| Compound | Space group | System | Functional | Remark | Result | measured |
|---|---|---|---|---|---|---|
| Hf3Nb3Pt2 | Pmm2 | - | DFT-r2SCAN | - | bulk modulus 185 GPa | - |
| monoclinic C₁₀H₈N₂S₂ | #14 | under an applied pressure of 1 GPa | r²SCAN+D3(BJ) | - | volume 10 Å³ per atom | C10H8N2S2 (P21/c) at ambient pressure: volume = 10.94 Å³/atom (153 K, diffraction) |
| MgSc2ZrO | P4/mmm | - | DFT-HSE06 | - | computed band gap 0.0 eV | - |
| NiAs-type NbS | P63/mmc | -3% uniaxial strain along [1-100] | GW (G₀W₀@PBEsol) | - | computed band gap 0.0 eV | - |
| monoclinic ordered Cd₀.₁₂₅Hg₀.₃₇₅Mg₀.₅S₀.₂₅Se₀.₇₅ | #8 | -1% strain applied along the [010] axis | PBEsol+D3(BJ) | - | mean electron effective mass 0.08 electron masses | - |
| monoclinic Li₂AgAsSeS₃ | #8 | +1.2% isotropic strain within the (100) plane | DFT-r2SCAN | - | energy relative to the unstrained cell 1.294 meV/atom; mean in-plane stress, positive in tension 0.791 GPa | - |
| tetragonal ScCu₂O₄ | #88 | with the lattice vectors of GdCu₂O₄ | DFT-r2SCAN | - | density of states within about 0.4 eV of the Fermi level 0.256 states/eV per atom; spin polarisation near the Fermi level 88.43 %; largest spin moment on one atom 0.345 μB | - |
| cubic Ba₂GaTaO₆ | #225 | - | WC | - | mean electron effective mass 1.08 electron masses | - |
| monoclinic C₃H₅AuClN | #11 | under an applied pressure of 2 GPa | HSE06+D3(BJ) | - | computed band gap 4.2 eV | - |
| orthorhombic ordered CuSn₀.₅Si₀.₅P₂ | #39 | - | DFT (LDA) | doubtful: it includes the strain energy of another functional's geometry | energy relative to the I-4 order 20.12 meV/atom | - |
| trigonal BaZnS₂O₈ | #147 | - | DFT-r2SCAN | - | hole mass (harmonic mean over directions) 1.840 m_e | - |
| orthorhombic LuInTe₃ | #36 | - | BLYP+D3(BJ) | - | computed band gap 0.7 eV | - |
| rhombohedral Ti₂Nb₂CrN₅ | #166 | ordered R3̄m structure with 29% unlike-atom pairs | DFT-HSE06 | - | computed band gap 0.0 eV | - |
| TaNbFe | Fmmm | - | DFT-r2SCAN | - | density 11.77 g/cm³; mean distance to the nearest neighbour 2.584 Å; lattice constant a 5.159 Å; lattice constant b 8.443 Å; lattice constant c 8.545 Å; mean distance from the Fe site to its 10 nearest neighbours 2.586 Å | - |
| YSc2As3 | I4/mmm | - | PET-OMAD-S (machine-learned potential) | - | shear modulus (Hill average) 50.44 GPa; Young's modulus (Hill average) 126.6 GPa; elastic constant C11 148.7 GPa; elastic constant C12 79.34 GPa; elastic constant C13 29.00 GPa; elastic constant C33 201.2 GPa | - |
| trigonal TiAuB | #164 | - | DFT (LDA) | - | computed band gap 0.0 eV | - |
| Hf2NbB4 | Immm | - | MS0 | - | reflectance at 589 nm 52.69 %; refractive index at 589 nm 3.454; extinction coefficient at 589 nm 3.060; refractive index at 193 nm 2.138; extinction coefficient at 193 nm 2.014 | - |
| Mg2CrTaN4 | P2/m | - | revM11 | - | net magnetic moment 0.0 μB per atom | - |
| rhombohedral CsBrF₂ | #166 | - | DFT-PBEsol | doubtful | hole mass (harmonic mean over directions) 3.296 m_e | - |
| trigonal Ag₈Li | #164 | -2.25% strain applied along the [0001] axis | LAK | - | density of states within about 0.2 eV of the Fermi level 0.262 states/eV per atom | - |
| Cs4Rb2SbP | P-6m2 | - | DFT-r2SCAN | - | hole mass (harmonic mean over directions) 1.474 m_e; shear modulus (Hill average) 4.79 GPa; Young's modulus (Hill average) 12.61 GPa; elastic constant C11 18.68 GPa; elastic constant C12 10.13 GPa | - |
| cubic HfPd₇ | #225 | under an applied pressure of 3 GPa | GFN1-xTB (tight binding) | - | bulk modulus 142 GPa | - |
| monoclinic Al₆N₂P₃Sb | #6 | - | DFT-PBEsol | - | formation energy -0.5 eV per atom | - |
| monoclinic C₇H₅As | #7 | - | rVV10 | - | hole mass (harmonic mean over directions) 1.527 m_e; shear modulus (Hill average) 3.13 GPa; Young's modulus (Hill average) 8.42 GPa; Poisson's ratio (Hill average) 0.346 | - |